DFT results

With PET-OMat-S+D3(BJ) (machine-learned potential), we obtain for Hg3Zn3Se4Te2 (Cm) (at 1 GPa) a frequency of the lowest Γ-point optical mode (negative values denote imaginary frequencies) of 13.33 cm-1.
With DFT-PBEsol, we obtain for CoGeN2 (P63/mmc, #194) a frequency of the lowest Γ-point optical mode (negative values denote imaginary frequencies) of 68.25 cm-1.
Calculations on CrB-type YGe (Cmcm) (+0.8% biaxial strain in the (001) plane) with PET-OMAD-S (machine-learned potential) yield a frequency of the lowest Γ-point optical mode (negative values denote imaginary frequencies) of 101.0 cm-1.
With DFT-r2SCAN, we obtain for Ti2ZnN (P63/mmc) (+2% biaxial strain in the (0001) plane, other dimensions held) a frequency of the lowest Γ-point optical mode (negative values denote imaginary frequencies) of 82.00 cm-1.
Calculations on D019 WCo3 (P63/mmc) (-3% biaxial strain in the (0001) plane) with DFT-HSE06 (remark: doubtful) yield a frequency of the lowest Γ-point optical mode (negative values denote imaginary frequencies) of 115.8 cm-1.
With DFT-r2SCAN, we obtain for Pt4Cu (I4/mmm) a frequency of the lowest Γ-point optical mode (negative values denote imaginary frequencies) of 57.81 cm-1.
Calculations on LaZnGa (P63/mmc, #194) with DFT-r2SCAN yield a frequency of the lowest Γ-point optical mode (negative values denote imaginary frequencies) of -112.6 cm-1.
Calculations on In2CoNiSb2 (R3m) (-1% biaxial strain in the (10-10) plane) with DFT-PBEsol yield a frequency of the lowest Γ-point optical mode (negative values denote imaginary frequencies) of 75.35 cm-1.
With DFT-PBEsol, we obtain for GdTeSe2O (P4/nmm) (+3.6% shear strain between [100] and [001]) a frequency of the lowest Γ-point optical mode (negative values denote imaginary frequencies) of 35.06 cm-1.
Calculations on TaAu2 (P6/mmm, #191) with DFT-HSE06 yield a frequency of the lowest Γ-point optical mode (negative values denote imaginary frequencies) of 44.10 cm-1.
With DFT-PBEsol, we obtain for WC-type MoN (P-6m2) (+3.6% shear strain between [11-20] and [0001]) a frequency of the lowest Γ-point optical mode (negative values denote imaginary frequencies) of 457.5 cm-1.
With DFT-PBEsol, we obtain for Ta2MoPd (P4/mmm, #123) a frequency of the lowest Γ-point optical mode (negative values denote imaginary frequencies) of 104.0 cm-1.
With DFT-PBEsol, we obtain for ordered Sn0.25Si0.75 (R-3m, #166) (-1.5% (0001) biaxial strain) a frequency of the lowest Γ-point optical mode (negative values denote imaginary frequencies) of 47.08 cm-1.
Calculations on monoclinic Ga2S3 (Cc) (-1.5% uniaxial strain along [010]) with DFT-HSE06 yield a frequency of the lowest Γ-point optical mode (negative values denote imaginary frequencies) of 72.49 cm-1.
With PET-OMat-S+D3(BJ) (machine-learned potential), we obtain for Lu4N2O3 (C2/m, #12) a frequency of the lowest Γ-point optical mode (negative values denote imaginary frequencies) of 75.74 cm-1, an average κL at room temperature of 7.647 W/m·K and an average lattice thermal conductivity of the isotopically pure crystal at room temperature of 7.650 W/m·K.
Calculations on Sc2PtO2 (I4/mmm, #139) with DFT-PBEsol yield a frequency of the lowest Γ-point optical mode (negative values denote imaginary frequencies) of 49.87 cm-1.
Calculations on Ti2WNi (Fm-3m, #225) (+0.5% uniaxial deformation along [001]) with DFT-HSE06 yield a frequency of the lowest Γ-point optical mode (negative values denote imaginary frequencies) of 195.4 cm-1.
With DFT-r2SCAN, we obtain for Mg2PtO4 (Pbam) a frequency of the lowest Γ-point optical mode (negative values denote imaginary frequencies) of 88.65 cm-1.
With PET-MAD-S 1.6+D3(BJ) (machine-learned potential), we obtain for La2SeF2Cl2 (R-3m) (-2.4% uniaxial strain along [1-100]) a frequency of the lowest Γ-point optical mode (negative values denote imaginary frequencies) of 52.73 cm-1.
With PET-OMAD-S (machine-learned potential), we obtain for HfNi5 (Cmmm, #65) (+3% (100) biaxial strain) a frequency of the lowest Γ-point optical mode (negative values denote imaginary frequencies) of 117.3 cm-1.
With optB88-vdW, we obtain for HfIn2Tl (I-4m2, #119) a frequency of the lowest Γ-point optical mode (negative values denote imaginary frequencies) of 41.10 cm-1.
In the lab, BAs (F-43m) shows a thermal conductivity of 1320 W/(m K) (295 K). In the lab, BAs (zincblende, F-43m) shows a thermal conductivity of 11.4 W/(cm K) and a thermal conductivity of 1160 W/(m K) (single crystal, 298 K, natural boron, highest of many spots, time-domain thermoreflectance). Calculations on BAs (R-3m, #166) with DFT-r2SCAN yield a frequency of the lowest Γ-point optical mode (negative values denote imaginary frequencies) of 130.1 cm-1, an average κL at room temperature of 209.6 W/m·K, a lattice thermal conductivity κ⊥ (normal to c) at room temperature of 235.7 W/m·K, a c-axis component of the lattice thermal conductivity tensor at room temperature of 157.4 W/m·K and an average lattice thermal conductivity of the isotopically pure crystal at room temperature of 216.0 W/m·K.
With HSE12s, we obtain for Ag2ZnGa2 (P-3m1, #164) a frequency of the lowest Γ-point optical mode (negative values denote imaginary frequencies) of 41.45 cm-1.
With PET-OMAD-S (machine-learned potential), we obtain for HfZrV2Ge2 (I4mm, #107) a frequency of the lowest Γ-point optical mode (negative values denote imaginary frequencies) of 110.1 cm-1.